We ran PBE on B2 RhAl (Pm-3m) and found that its polycrystalline Poisson's ratio ν (Hill average) is 0.296, its polycrystalline longitudinal sound velocity is 6.280 km/s, its transverse sound velocity v_t of the polycrystalline aggregate is 3.378 km/s and its elastic Debye temperature θ_D is 470.6 K. We ran PBEsol on an isolated sheet of Ta2PbS6 and found that its average nearest-neighbor distance is 2.507 angstrom, its thickness excluding van der Waals radii is 3.913 angstrom, its a is 3.215 angstrom, its lattice parameter b is 20.49 angstrom and its mean distance between the lead site and the 4 closest atoms is 2.871 angstrom. We ran MACE-MPA-0 (machine-learned potential) on ScSi2TaO8 (I-4) and found that its B_0 is 213 GPa. We ran r2SCAN on cubic aluminum monophosphide ((001) biaxial strain, ε = -0.8%) and found that its lowest optical phonon frequency at Γ (imaginary shown as negative) is 443.7 cm^-1. We ran r2SCAN on H2GeMoO6 (R-3) and found that its hole conductivity effective mass (directional harmonic mean) is 1.027 m_e. In experiments on SiO2 (P42/mnm), the optical gap is 8.75 eV (single crystal, 290 K, optical absorption threshold). We ran PBE+D2 on alpha-quartz silicon(IV) oxide (P3221) and found that its theoretical minimum direct energy gap is 6.129 eV. When ordered PbGe0.5Si0.5 (C222) is calculated with r2SCAN, the electronic density of states near the Fermi level (within about 0.2 eV) is 0.461 states/eV per atom and the average v_F is 10.84 10⁵ m/s. We ran rev-vdW-DF2 on CuSnO2 (P4mm) ((001) in-plane biaxial strain of +1%, no out-of-plane cell relaxation) and found that its average nearest-neighbor distance is 2.039 angstrom, its shortest Cu–neighbor distance in the first coordination shell is 1.962 angstrom and its longest Cu bond length in the first coordination shell is 1.962 angstrom. We ran PBEsol on CsGeI2Br (Pmmm) and found that its mean atomic volume is 37.4 Å3/atom. When germanium(IV) selenide (P-3m1) (fixed TiSe2 cell) is calculated with PBE+D3(BJ), the average nearest-neighbor distance is 2.534 angstrom and the mean distance between the germanium site and the 6 closest atoms is 2.534 angstrom. We ran PBE on Pb2SnTiO6 (Pmm2) ((001) in-plane biaxial strain of +1.6%, no out-of-plane cell relaxation) and found that its conduction-band effective mass is 0.83 m_e. We ran PBEsol on perovskite barium zirconium trisulfide (Pnma) ((100) biaxial strain, ε = +2%) and found that its mean atomic volume is 23.9 Å3/atom.